DFT results

SevenNet-0 (machine-learned potential) gives Ca3Zn11 in Immm a volume of 18.9 Å³ per atom.
r2SCAN predicts that CaCdPH in P63mc has a volume of 19.0 Å³ per atom.
PET-MAD-S 1.6+D3(BJ) (machine-learned potential) predicts that InAlSbAs in P3m1 has a volume of 28.5 Å³ per atom.
r2SCAN predicts that Ba3CaSe4 in Cmmm has a volume of 34.1 Å³ per atom.
PBEsol gives AuSb in R-3m a volume of 23.0 Å³ per atom.
HSE06 predicts that Cd2Hf2Pt3 in Cm has a volume of 19.1 Å³ per atom.
PET-OMat-S (machine-learned potential) gives ordered InP0.5Sb0.5 in P-3m1 a volume of 25.0 Å³ per atom.
PBEsol predicts that MgScGa in P-62m has a volume of 19.5 Å³ per atom.
PBEsol gives orthorhombic dichromium boride a volume of 9.1 Å³ per atom. As measured, Cr2B (I4/mcm) has a volume of 9.67 Å³/atom (diffraction).
PBEsol gives ordered Cd0.25Hg0.75Se in P-43m a volume of 28.8 Å³ per atom.
PBEsol predicts that Hf2ZrCo in Cmc21 has a volume of 18.6 Å³ per atom.
r2SCAN gives HfNiGe2 in Pmn2_1 a volume of 16.0 Å³ per atom.
rVV10 gives orthorhombic silicon diarsenide a volume of 24.0 Å³ per atom. As measured, SiAs2 (Pa-3) has a volume of 18.21 Å³/atom (diffraction).
r2SCAN+rVV10 gives Y2IrNi in Amm2 a volume of 20.6 Å³ per atom.
r2SCAN+D3(BJ) gives In2S5 in C2/m a volume of 23.6 Å³ per atom.
PET-OMat-S (machine-learned potential) gives BaZnTiSe4 in P4/nbm a volume of 30.5 Å³ per atom.
r2SCAN predicts that Hf3Ni2Zn in P4/mmm has a volume of 16.3 Å³ per atom.
r2SCAN gives gadolinium chromite in Pnma (remark: not the ground state) a volume of 11.2 Å³ per atom. Measurements on it find a volume of 11.13 Å³/atom (diffraction).
HSE06 gives HfGeO4 in I41/amd a volume of 11.5 Å³ per atom. Measurements on HfGeO4 (I41/a) find a volume of 10.34 Å³/atom (diffraction).
PET-OMat-S (machine-learned potential) gives HgSnBi2 in R-3m (remark: doubtful: it relaxed to a cell whose proportions differ from the given one's by over 8%) a volume of 31.3 Å³ per atom.
MEAM (force field) gives Co2Pt7 in Fmmm a volume of 14.4 Å³ per atom.
MACE-MPA-0 (machine-learned potential) predicts that BaPdAgZn in R3m has a volume of 25.6 Å³ per atom.
SevenNet-0+D3(BJ) (machine-learned potential) gives lithium zirconate in Cmmm a volume of 10.8 Å³ per atom.
HISS predicts that HfSb in P2_13 has a volume of 21.8 Å³ per atom.